Simulation summary

rVV10 run on ScOBr in Pmmn, two-dimensional crystal, 2-layer stack finished: electron affinity χ = 4.13 eV
SevenNet-l3i5 (machine-learned potential) run on Al5GaSrBa4 in P-6m2, Zn replacing Ga, 1-in-4 replacement finished: substitution energy E_sub = 0.31 eV
r2SCAN run on VTiO4 in Pca21, Cr replacing vanadium, with 12.5% chromium (remark: doubtful: the cells may differ in a second way, such as a distortion that only some of them made, so their differences needn't come from the stated change) finished: theoretical largest spacing between adjacent energy levels near the Fermi level = 0.371 eV, theoretical energy separation between the highest filled and lowest empty states = 0.371 eV
r2SCAN run on Ga4ZnMg3 in P-1, neutral interstitial O atom, 32-atom supercell, referenced to the pure elements finished: formation energy E_f = -4.17 eV
PBEsol run on ZnIrScY(110) in F-43m, 4.7-Å-thick slab finished: theoretical electronic band gap = 0.00 eV
HSEsol run on BiAlCa2O6(010) in P21/c, 11.1-Å-thick slab finished: theoretical electronic band gap = 1.98 eV
r2SCAN run on WN2(11-20) in P6422, 9.7-Å-thick slab finished: ⟨d_NN⟩ = 1.791 Å, vertical distance between the film's topmost and bottommost nuclei = 8.684 Å, shortest interatomic contact = 1.722 Å
r2SCAN run on Ga4Pt3Y in P4/mmm, neutral Y vacancy, 32-atom supercell, referenced to the pure elements finished: formation energy E_f = 4.28 eV
r2SCAN run on Ir2FeW(100) in I4/mmm, 5.7-Å-thick slab finished: net magnetization = 0.64 Bohr magnetons per atom
PBEsol run on rock-salt GaTe(110) in Fm-3m, 4.1-Å-thick slab finished: electron work function = 4.83 eV
PBEsol run on In4Ba3Ge2 in C2/m finished: mean atomic volume = 30.4 Å^3/atom
r2SCAN run on Ce2Ru2Al, (010) film, about 10 Å thick finished: electron work function = 2.40 eV
LDA run on Mo9W2(100) in C2/m, 9.6-Å-thick slab (remark: doubtful: it includes the strain energy of another functional's geometry) finished: surface energy γ = 3.69 J/m2
HSE06 run on Zn2Cu9Zr in C2/m, neutral Zn on the Cu site (site 3 of 3), 36-atom supercell, referenced to the pure elements (remark: doubtful: it includes the strain energy of another functional's geometry) finished: formation energy E_f = -0.23 eV
r2SCAN+D3(BJ) run on Pt5Se8Te2 in P3m1, neutral Pt on the Te site (site 1 of 2), 45-atom simulation cell finished: average outward displacement of the defect's nearest neighbors = -0.149 Å, displacement d_max of the most displaced host atom = 0.296 Å
PBEsol run on Zn2SbNi3O8 in R-3m, Au replacing Zn, 1-in-4 replacement (remark: not the ground state) finished: substitution energy E_sub = 4.02 eV
r2SCAN run on NiTi2 in Fd-3m finished: cell length a = 11.24 Å [lab value: a = 11.32 Å (E9_3, powder, X-ray diffraction)]
r2SCAN run on NiBa3O4 in R-3c, Cl replacing O (next to 6 Ba), 1-in-16 replacement finished: cell spin magnetic moment = 7 Bohr magnetons
PBEsol run on WB2(11-20) in R-3m, 9.0-Å-thick slab finished: electron work function = 5.02 eV
r2SCAN+rVV10 run on PbFeO3 in R-3 finished: mean density of states in a window of roughly ±0.2 eV centred on E_F = 0.413 states/eV per atom, DOS spin polarization near E_F = -100 %, maximum spin magnetic moment on a single atom = 1.719 Bohr magnetons [lab value: PbFeO3 (charge-ordered orthorhombic perovskite superstructure, Cmcm): ordered moment = 3.8 μB (for Fe, 2 K, neutron powder diffraction)]
r2SCAN-L run on AlAu4Pd in Amm2 finished: mean density of states in a window of roughly ±0.4 eV centred on E_F = 0.332 states/eV per atom
HSE06 run on Sc6SiS5 in C2/m finished: mean density of states in a window of roughly ±0.4 eV centred on E_F = 0.350 states/eV per atom
PBEsol run on SnZr6Mg in P-6m2, Sc replacing Zr (site 1 of 2), 1-in-18 replacement finished: substitution energy E_sub = 0.05 eV
r2SCAN run on Y3LaS6(010) in P21/m, 6.0-Å-thick slab finished: surface energy γ = 0.92 J/m2
PBEsol run on Ga6Rh4Y in P-6m2 finished: mean density of states in a window of roughly ±0.4 eV centred on E_F = 0.398 states/eV per atom
PET-OMat-S (machine-learned potential) run on GaFeRuHf in F-43m, neutral Hf on the Ru site, 32-atom supercell, referenced to the pure elements finished: formation energy E_f = 1.07 eV
HSE06 run on Nb4Ba5LiO15 in R-3m, Sb replacing Nb (3-fold site), 1-in-4 replacement (remark: doubtful: it includes the strain energy of another functional's geometry) finished: substitution energy E_sub = 5.38 eV
LDA run on GaIn5P6 in C2 finished: electron effective mass m* = 0.05 m_e
HSE06 run on GeBrAt in P3m1, I substituting for At, 1 in 9 (remark: doubtful: it includes the strain energy of another functional's geometry) finished: substitution energy E_sub = 0.23 eV
r2SCAN run on Ge(001) in P42/mnm, film thickness: 10.0 Å, termination: H finished: electron affinity χ = 3.53 eV
PBEsol run on GaNi6Ta in P4/mmm, W replacing Ta, 1-in-4 replacement finished: substitution energy E_sub = 1.22 eV
PET-OMat-S (machine-learned potential) run on V4N2PAs in P-6m2, (11-20) surface, 6.0 Å film finished: surface energy γ = 1.56 J/m2